Computed values

Crystal  Symmetry  System  Theory  Atomic volume [Å³/atom]  experimental value
RhPt2Zn  Cmmm  -3% biaxial strain in the (001) plane  PBEsol  13.7  -
Cd2SeTe  R3m, #160  -  HSE06  32.1  -
Sc4S  R-3m, #166  pressurized to 2 GPa  r2SCAN+D3(BJ)  21.7  -
LaCu4In  F-43m  -  r2SCAN  16.6  -
In6AsP3Sb2  P1, #1  -  PET-MAD-S 1.6+D3(BJ) (machine-learned potential)  28.5  -
La3LuN2Se2F2  Cm, #8  -  r2SCAN  21.3  -
SrAl2S4  I422  -  r2SCAN+D3(BJ)-ATM  23.2  -
YCo  P21/m, #11  -  SevenNet-l3i5 (machine-learned potential)  20.2  -
PdCu4  I4/m, #87  uniaxial [001] strain of +0.75%  r2SCAN  12.2  unstrained PdCu4 (P42/m): volume = 12.44 Å³/atom (diffraction)
Al4NPAs2  Amm2, #38  -  GFN1-xTB (tight binding)  19.0  -
RbZnBi  P-6m2  -  r2SCAN  36.3  -
FeZnAl  Fmm2, #42  -  MACE-MPA-0 (machine-learned potential)  13.0  -
Cu3PS4  P-43m, #215  -  r2SCAN-L  17.4  Cu3PS4 (Pmn21): volume = 17.52 Å³/atom (diffraction)
AlMoPt6  P4/mmm, #123  -  EAM (force field)  15.2  -
hcp Al  -  -  PBEsol  16.3  Al (Fm-3m): volume = 16.41 Å³/atom (diffraction)
2H-SnS2  -  (10-10) biaxial strain, ε = +1.6%  r2SCAN+D3(BJ)  23.6  -
Mg2ZrAu4Ge  P4/mmm, #123  -  PBEsol  18.0  -
ScBi2SbS6  P1  +1.2% uniaxial strain along [001]  PET-OMAD-S (machine-learned potential)  25.5  -
Ir2TiAl4  R-3m  -  PET-OMAD-S (machine-learned potential)  15.3  -
Sn4SiGe3  Cm, #8  uniaxial [001] strain of +1%  r2SCAN  28.5  -
K2NaNbSe4  I-42m, #121  -  r2SCAN  29.8  -
Ag4O3  I41/amd, #141  -  HSE06  16.4  -
Rb3K3Hg3Te2Se  Imm2, #44  -  PET-OMAD-S+D3(BJ) (machine-learned potential)  31.9  -
kawazulite (Te2Bi2Se)  -  -  MACE-MPA-0+D3(BJ) (machine-learned potential)  32.1  -
Ga2Al2P3Sb  R3m, #160  -  r2SCAN  22.4  -
Ni2Ir  P-6m2, #187  -  PBEsol  11.9  -
Sr2AlO3H  I4mm, #107  pressurized to 12 GPa  PET-OMat-S (machine-learned potential)  12.0  -
Sr2CuO4  I4/mmm, #139  pressurized to 16 GPa  PBEsol  11.5  -
TaCdAg  P4/nmm  -  r2SCAN  18.3  -
BeCuSn2As4  I-42m, #121  -  r2SCAN  23.0  -
CaIn2Se4  Fd-3m, #227  -  r2SCAN+D3(BJ)-ATM  28.2  -
NbVO5  P4/nmm, #129  -  PBEsol+U  13.3  -